rock-salt ZnTe by DFT-r2SCAN -> mean atomic volume 24 A^3/atom; vs experimental value: ZnTe (F-43m): volume 28.08 Å³/atom (diffraction)